Simulation summary

compound & symmetry & case & theory & V/N [Å^3/atom] & experimental value \\
\hline
Ti$_{2}$Te & P6$_{3}$/mmc, #194 & - & GGA-PBEsol & 19.4 & - \\
Lu$_{2}$SbTe & C2/m, #12 & - & r²SCAN & 27.8 & - \\
ordered Mg$_{0.4}$Zn$_{0.6}$S$_{0.4}$Te$_{0.6}$ & R3m, #160 & - & DFT-LDA & 25.8 & - \\
ordered CrS$_{1.5}$Se$_{0.5}$ & P3m1, #156 & pressure: 2 GPa & r2SCAN+D3(BJ) & 16.2 & - \\
ScLaPt$_{2}$Al$_{2}$ & P$\bar{3}$m1, #164 & pressure: 4 GPa & HSE & 19.4 & - \\
MgBeCu$_{2}$F$_{8}$ & P$\bar{1}$, #2 & - & HSE & 10.5 & - \\
Ag$_{2}$InSnSb$_{2}$ & R3m, #160 & - & r²SCAN & 25.7 & - \\
ferroelectric LiNbO3 & R3c & -0.5% biaxial strain in the (0001) plane & PET-OMat-S+D3(BJ) (machine-learned potential) & 10.6 & unstrained LiNbO3 (R3c): volume = 10.62 Å³/atom (293 K, diffraction) \\
Ti$_{3}$MnFe$_{2}$ & P4/mmm, #123 & - & PET-OMat-S (machine-learned potential) & 13.0 & - \\
aluminium orthovanadate & F$\bar{4}$3m, #216 & ε$_{biax}$ = -1% in the (001) plane & DFT-LDA & 20.5 & - \\
Ni2InAuSn2 & P-4m2 & - & HISS & 18.5 & - \\
ordered AlP$_{0.6}$As$_{0.2}$Sb$_{0.2}$ & R3m, #160 & - & MACE-MPA-0 (machine-learned potential) & 22.7 & - \\